DFT results

compound; symmetry; experiment; method; volume per atom [A^3/atom]
Ag3Ga(PO4)2; C2/m; -; r²SCAN; 12
CrRu6Ir2; C2/m; -; r²SCAN; 14
monoclinic C6H10O3; C2/c; volume 8.58 Å³/atom (293 K, diffraction); r²SCAN+rVV10; 8
triclinic C5H7CdCl2N3O3; P-1; volume 11.65 Å³/atom (150 K, diffraction); r²SCAN+rVV10; 11